## Ag2CuAl2 in I4/mmm, in the unit cell of Ag2CuIn2
vdW-DF3-opt1 results
near-Fermi-level density of states (DOS, window half-width ≈ 0.2 eV): 0.371 states/eV per atom

## C8H12O4 in P-1, at a pressure of 8 GPa
r2SCAN+D3(BJ)-ATM results
volume per atom: 6.4 Å³/atom
expt.: C8H12O4 (P-1) at ambient pressure: volume 8.54 Å³/atom (298 K, diffraction)